Simulation summary

r2SCAN gives C54 NbSi2 (remark: doubtful: it includes the strain energy of another functional's geometry) a heat of formation of -0.5 eV/atom. In experiments on NbSi2 (P6222), the formation enthalpy is -161 kJ/mol (give or take 0.017, at 298 K).
HSE06 gives lanthanum scandium aluminum oxide (La2ScAlO6) (P4/mmm) (at a pressure of 4.5 GPa) a calculated band gap E_g of 4.4 eV.
PBE gives In2BAl3N6 (Cm) (remark: doubtful: it includes the strain energy of another functional's geometry) a heat of formation of -0.6 eV/atom.
PBE predicts that a freestanding sheet of barium lead tin fluoride (BaPbSn2F8) (isotropic in-plane strain of +1.5%) has an E_strained − E_unstrained of 1.796 meV/atom and a mean in-plane stress (σ_xx + σ_yy)/2 (negative in compression) of 0.862 N/m.